half-Heusler LuNiSb: calculated and measured properties

Hole mobility at 300 K. Calculations give 574 cm²/(V s) with AMSET without the carriers' screening of phonons (r²SCAN's bands fitted to HSE06's, with spin-orbit coupling). Measurements give 107 cm²/(V s) (polycrystal, 300 K, Hall mobility, Hall coefficient and conductivity).

Lattice constant a. Calculations give 6.184 Å with PBEsol, 6.224 Å with r2SCAN and 6.27 Å with PBE. In the lab it is 6.219 Å (diffraction) and 6.226 Å (295 K, powder X-ray diffraction).

Longitudinal speed of sound. Calculations give 4.457 km/s with PET-OMat-S+D3(BJ) (machine-learned potential), 4.451 km/s with PBEsol, 4.311 km/s with PBE, 4.259 km/s with PET-OMAD-S (machine-learned potential), 4.453 km/s with PET-OMat-S (machine-learned potential), 4.346 km/s with AM05+U, 3.915 km/s with SevenNet-0 (machine-learned potential) and 4.49 km/s with r2SCAN. Measurements give 4.5 km/s (polycrystal, 295 K, ultrasonic pulse measurement).